First-principles data

Crystal	Space group	System	measured	Theory	Remark	Volume [Å³ per atom]
Mg4PbP2As2	P4/mmm, No. 123	-	-	PET-OMat-S (machine-learned potential)	-	25.5
W6CoPtNi4	Amm2	-3% biaxial strain in the (100) plane	-	OFR2	-	12.8
IrSiP	Pmn21	+0.75% biaxial strain in the (010) plane	-	PET-OMat-S (machine-learned potential)	-	15.5
C10H14O4Pt	P-1, No. 2	under 4 GPa pressure	C10H14O4Pt (P-1) at ambient pressure: volume 9.54 Å³/atom (200 K, diffraction)	HSE06+D3	-	7.8
TiCrNb16	C2/m, No. 12	-	-	MACE-MPA-0 (machine-learned potential)	-	17.7
montroydite (HgO)	Pnma	-	volume 16.07 Å³/atom (diffraction)	rev-vdW-DF2	doubtful	16.7
Al8As7Sb	R3, No. 146	-	-	r2SCAN meta-GGA	-	21.8
SiPtGe	Pnma, No. 62	-	-	PET-OMat-S (machine-learned potential)	doubtful: it relaxed to a cell whose proportions differ from the given one's by over 8%	18.3
WMo3VC5	Amm2, No. 38	+2% strain applied along the [001] axis	-	CHGNet 0.3.0 (machine-learned potential)	-	10.3
Hf3ZrSb2As2	P-3m1, No. 164	5% unlike-species pairs, P-3m1 ordering	-	r2SCAN meta-GGA	-	21.8
Nb8Sn3AuC4	Imm2, No. 44	under 1.5 GPa pressure	-	HSE06 hybrid DFT	-	15.3
NbV3Mo2Si2	Pmm2, No. 25	+1% strain applied along the [010] axis	-	HSE06 hybrid DFT	-	13.9